Ca2ScPuO6 in P21/c, no. 14 was studied in r2SCAN+U, where its saturation magnetization equals 0.27 T.

Li21Fe4O16 in C2, no. 5 was studied in r2SCAN+U, where its saturation magnetization equals 0.57 T.

C8H16MnN8O6 in P21/c was studied in r2SCAN+rVV10, where its saturation magnetization equals 0.16 T.

Ni6SiSe2 in I4mm, no. 107 was studied in r²SCAN, where its saturation magnetization equals 0.007 T and its electron spin polarisation at εF equals 9 %.

Within r²SCAN, InRhIrO6 in P-31c, no. 163 is found to have a saturation magnetization of 0.34 T and an electron spin polarisation at εF of -100 %.

Within r²SCAN, Sc2Mg3Ag in Pmm2, no. 25 is found to have a saturation magnetization of 0.072 T and an electron spin polarisation at εF of 23 %.

Na2TcO4 in Fd-3m, no. 227 was studied in r²SCAN, where its saturation magnetization equals 0.13 T and its electron spin polarisation at εF equals 100 %.

Within r2SCAN+rVV10, SrCaNi3 in P3m1 is found to have a saturation magnetization of 0.059 T and an electron spin polarisation at εF of -31 %.

Within r²SCAN, Hf3Fe2Pd in P4/mmm, no. 123 is found to have a saturation magnetization of 0.18 T and an electron spin polarisation at εF of 32 %.

Cs2Ni3VF12 in R-3m was studied in r2SCAN+U, where its saturation magnetization equals 0.13 T.

Sc3IrO in R-3c, no. 167 was studied in r²SCAN, where its saturation magnetization equals 0.081 T and its electron spin polarisation at εF equals 1 %.

Within r²SCAN, Ba4RhRe2O12 in R3m, no. 160 is found to have a saturation magnetization of 0.043 T and an electron spin polarisation at εF of 99 %.

Within r2SCAN+rVV10, Na3Ce3PuS8 in R-3m, no. 166 is found to have a saturation magnetization of 0.21 T and an electron spin polarisation at εF of 100 %.

CuInCr4Te8 in F-43m, no. 216 was studied in r2SCAN+rVV10, where its saturation magnetization equals 0.37 T and its electron spin polarisation at εF equals 55 %.

VMnFeGa in F-43m, no. 216 was studied in r²SCAN, where its saturation magnetization equals 0.96 T and its electron spin polarisation at εF equals -26 %. Measurements on VMnFeGa (alloy, disordered L2_1-type Heusler, Fe/Mn mixed 50:50, Fm-3m) find a saturation moment per atom of 0.23 μB (5 K, isothermal magnetization).

Within r²SCAN, Co25Ni4 in I-43m, no. 217 is found to have a saturation magnetization of 1.78 T and an electron spin polarisation at εF of -76 %.

V3Rh5Pd in P63/mcm, no. 193 was studied in r²SCAN, where its saturation magnetization equals 0.18 T and its electron spin polarisation at εF equals -1 %.

Na4NpTa3N8 in R-3m, no. 166 was studied in r²SCAN, where its saturation magnetization equals 0.12 T and its electron spin polarisation at εF equals 100 %.

Within r2SCAN+rVV10, CaPuI6 in R-3, no. 148 is found to have a saturation magnetization of 0.14 T.

MnAl in I41/amd, no. 141 was studied in r²SCAN, where its saturation magnetization equals 1.26 T and its electron spin polarisation at εF equals -36 %. Experimentally, MnAl (phase not stated) has a saturation magnetisation of 0.704 T.

Ti3TaCo2 in P4/mmm was studied in r²SCAN, where its saturation magnetization equals 0.21 T and its electron spin polarisation at εF equals 10 %.

FeCo2Ni5 in Pbam, no. 55 was studied in r²SCAN, where its saturation magnetization equals 1.36 T and its electron spin polarisation at εF equals -68 %.

Cu5O4(PO4)2 in P21/c, no. 14 was studied in r²SCAN, where its saturation magnetization equals 0.058 T and its electron spin polarisation at εF equals 80 %.

Within r2SCAN+rVV10, Hg2InF8 in C2/m, no. 12 is found to have a saturation magnetization of 0.072 T.